First-principles data

We ran DFT (PBEsol) on Ca2SiSe4 (Pnma) (temperature: 300) and found that its largest principal value of the PBEsol BTE lattice thermal conductivity tensor at 300 K is 2.33 W/mK, its PBEsol-BTE mean phonon thermal conductivity at 300 K neglecting phonon-isotope scattering is 1.74 W/mK, its PBEsol-BTE ratio of four-phonon to total scattering for heat-transporting modes at T = 300 K is 12.0 %, its mean free path at which the normalised cumulative κph reaches 0.5 at 300 K in PBEsol BTE calculations is 19.9 nm, its lattice thermal conductivity along the a axis at 300 K from the Boltzmann transport equation with the PBEsol functional is 1.06 W/mK and its κph,b (300 K, PBEsol BTE) is 1.71 W/mK.
When RbLiZnS2 (I-4m2) (temperature: 300, grain: 50) is calculated with DFT (PBEsol), the largest principal value of the PBEsol BTE lattice thermal conductivity tensor at 300 K is 3.07 W/mK, the PBEsol-BTE mean phonon thermal conductivity at 300 K neglecting phonon-isotope scattering is 2.59 W/mK, the PBEsol-BTE ratio of four-phonon to total scattering for heat-transporting modes at T = 300 K is 20.0 %, the mean free path at which the normalised cumulative κph reaches 0.5 at 300 K in PBEsol BTE calculations is 13.2 nm, the lattice thermal conductivity along the a axis at 300 K from the Boltzmann transport equation with the PBEsol functional is 3.07 W/mK and the κph,b (300 K, PBEsol BTE) is 3.07 W/mK.
We ran DFT (PBEsol) on argutite (GeO2) (temperature: 300) and found that its largest principal value of the PBEsol BTE lattice thermal conductivity tensor at 300 K is 55.30 W/mK, its PBEsol-BTE mean phonon thermal conductivity at 300 K neglecting phonon-isotope scattering is 43.37 W/mK, its PBEsol-BTE ratio of four-phonon to total scattering for heat-transporting modes at T = 300 K is 3.2 %, its mean free path at which the normalised cumulative κph reaches 0.5 at 300 K in PBEsol BTE calculations is 55.8 nm, its lattice thermal conductivity along the a axis at 300 K from the Boltzmann transport equation with the PBEsol functional is 34.06 W/mK and its κph,b (300 K, PBEsol BTE) is 34.06 W/mK. In experiments on GeO2 (P42/mnm), the thermal conductivity is 52.9 W/(m K) (film, 1100 nm, along c, 300 K, time-domain thermoreflectance).
When Ag2 S1 Se3 Si1 Zn1 (Cm) (temperature: 300) is calculated with DFT (PBEsol), the largest principal value of the PBEsol BTE lattice thermal conductivity tensor at 300 K is 0.81 W/mK, the PBEsol-BTE mean phonon thermal conductivity at 300 K neglecting phonon-isotope scattering is 0.71 W/mK, the PBEsol-BTE ratio of four-phonon to total scattering for heat-transporting modes at T = 300 K is 25.5 %, the mean free path at which the normalised cumulative κph reaches 0.5 at 300 K in PBEsol BTE calculations is 4.6 nm, the lattice thermal conductivity along the a axis at 300 K from the Boltzmann transport equation with the PBEsol functional is 0.81 W/mK and the κph,b (300 K, PBEsol BTE) is 0.75 W/mK.
When Ca1 Ni1 O7 P2 (P-1) (temperature: 300) is calculated with DFT (PBEsol) (remark: without scattering by spins), the largest principal value of the PBEsol BTE lattice thermal conductivity tensor at 300 K is 2.37 W/mK, the PBEsol-BTE mean phonon thermal conductivity at 300 K neglecting phonon-isotope scattering is 2.01 W/mK, the lattice thermal conductivity along the a axis at 300 K from the Boltzmann transport equation with the PBEsol functional is 1.93 W/mK, the κph,b (300 K, PBEsol BTE) is 2.35 W/mK and the κL along the c axis at 300 K from the phonon BTE with PBEsol is 1.76 W/mK.
We ran DFT (PBEsol) on hexagonal La2O2S (temperature: 300) and found that its largest principal value of the PBEsol BTE lattice thermal conductivity tensor at 300 K is 12.18 W/mK, its PBEsol-BTE mean phonon thermal conductivity at 300 K neglecting phonon-isotope scattering is 11.05 W/mK, its PBEsol-BTE ratio of four-phonon to total scattering for heat-transporting modes at T = 300 K is 3.7 %, its mean free path at which the normalised cumulative κph reaches 0.5 at 300 K in PBEsol BTE calculations is 72.7 nm, its lattice thermal conductivity along the a axis at 300 K from the Boltzmann transport equation with the PBEsol functional is 12.18 W/mK and its κph,b (300 K, PBEsol BTE) is 12.18 W/mK. When it is measured, the thermal conductivity is 0.05 W/(cm K) (hexagonal, single crystal).
When O6 Pd3 Sr1 (Cmmm) (temperature: 300) is calculated with DFT (PBEsol) (remark: without scattering by electrons), the largest principal value of the PBEsol BTE lattice thermal conductivity tensor at 300 K is 29.83 W/mK, the PBEsol-BTE mean phonon thermal conductivity at 300 K neglecting phonon-isotope scattering is 29.42 W/mK, the lattice thermal conductivity along the a axis at 300 K from the Boltzmann transport equation with the PBEsol functional is 29.83 W/mK, the κph,b (300 K, PBEsol BTE) is 27.11 W/mK and the κL along the c axis at 300 K from the phonon BTE with PBEsol is 28.62 W/mK.
We ran DFT (PBEsol) on NaCl-type SrO (temperature: 300) and found that its largest principal value of the PBEsol BTE lattice thermal conductivity tensor at 300 K is 11.51 W/mK, its PBEsol-BTE mean phonon thermal conductivity at 300 K neglecting phonon-isotope scattering is 11.54 W/mK, its PBEsol-BTE ratio of four-phonon to total scattering for heat-transporting modes at T = 300 K is 13.2 %, its mean free path at which the normalised cumulative κph reaches 0.5 at 300 K in PBEsol BTE calculations is 81.6 nm, its lattice thermal conductivity along the a axis at 300 K from the Boltzmann transport equation with the PBEsol functional is 11.51 W/mK and its κph,b (300 K, PBEsol BTE) is 11.51 W/mK. As measured, SrO (Fm-3m) has a thermal conductivity of 10 W/(m K) (ceramic, 298 K).
When Be1 O4 Rh2 (Pnma) (temperature: 300) is calculated with DFT (PBEsol), the largest principal value of the PBEsol BTE lattice thermal conductivity tensor at 300 K is 70.64 W/mK, the PBEsol-BTE mean phonon thermal conductivity at 300 K neglecting phonon-isotope scattering is 65.23 W/mK, the PBEsol-BTE ratio of four-phonon to total scattering for heat-transporting modes at T = 300 K is 2.0 %, the mean free path at which the normalised cumulative κph reaches 0.5 at 300 K in PBEsol BTE calculations is 202.6 nm, the lattice thermal conductivity along the a axis at 300 K from the Boltzmann transport equation with the PBEsol functional is 61.67 W/mK and the κph,b (300 K, PBEsol BTE) is 70.64 W/mK.
When orthorhombic MgSiN2 (Pna21) (temperature: 300, grain: 1000) is calculated with DFT (PBEsol), the largest principal value of the PBEsol BTE lattice thermal conductivity tensor at 300 K is 55.16 W/mK, the PBEsol-BTE mean phonon thermal conductivity at 300 K neglecting phonon-isotope scattering is 54.84 W/mK, the PBEsol-BTE ratio of four-phonon to total scattering for heat-transporting modes at T = 300 K is 2.3 %, the mean free path at which the normalised cumulative κph reaches 0.5 at 300 K in PBEsol BTE calculations is 194.9 nm, the lattice thermal conductivity along the a axis at 300 K from the Boltzmann transport equation with the PBEsol functional is 47.96 W/mK and the κph,b (300 K, PBEsol BTE) is 55.16 W/mK. When it is measured, the thermal conductivity is 23 W/(m K) (polycrystal, 300 K).
We ran DFT (PBEsol) on Ba2 S3 Zn1 (Pnma) (temperature: 300) and found that its largest principal value of the PBEsol BTE lattice thermal conductivity tensor at 300 K is 2.31 W/mK, its PBEsol-BTE mean phonon thermal conductivity at 300 K neglecting phonon-isotope scattering is 1.95 W/mK, its PBEsol-BTE ratio of four-phonon to total scattering for heat-transporting modes at T = 300 K is 4.8 %, its mean free path at which the normalised cumulative κph reaches 0.5 at 300 K in PBEsol BTE calculations is 26.5 nm, its lattice thermal conductivity along the a axis at 300 K from the Boltzmann transport equation with the PBEsol functional is 1.88 W/mK and its κph,b (300 K, PBEsol BTE) is 2.31 W/mK.
We ran DFT (PBEsol) on Cu3 Se2 Ta1 Te2 (Cmm2) (temperature: 300) and found that its largest principal value of the PBEsol BTE lattice thermal conductivity tensor at 300 K is 4.89 W/mK, its PBEsol-BTE mean phonon thermal conductivity at 300 K neglecting phonon-isotope scattering is 4.71 W/mK, its PBEsol-BTE ratio of four-phonon to total scattering for heat-transporting modes at T = 300 K is 7.7 %, its mean free path at which the normalised cumulative κph reaches 0.5 at 300 K in PBEsol BTE calculations is 80.5 nm, its lattice thermal conductivity along the a axis at 300 K from the Boltzmann transport equation with the PBEsol functional is 4.89 W/mK and its κph,b (300 K, PBEsol BTE) is 4.71 W/mK.